r²SCAN gives Mn2GaSi in #139 a volume of 13.1 Å³/atom.
r2SCAN+rVV10 predicts that PtHfTeSe6 in P3m1 has a volume of 24.6 Å³/atom.
r2SCAN+rVV10 predicts that ZnCO3·5H2O in #2 has a volume of 7.5 Å³/atom.
r2SCAN+U gives Au5VO4 in #2 a volume of 15.8 Å³/atom.
r²SCAN predicts that CoBe2Si in #119 has a volume of 9.3 Å³/atom.
r²SCAN predicts that Sr3RhO5 in #54 has a volume of 14.6 Å³/atom.
Experimentally, Bi2O3 (P-421c) has a volume of 16.88 Å³/atom (diffraction). r²SCAN predicts that Bi2O3 in #87 (no spin) has a volume of 29.5 Å³/atom.
HSE predicts that ordered Cs0.75Na0.25Ge in #62 has a volume of 38.7 Å³/atom.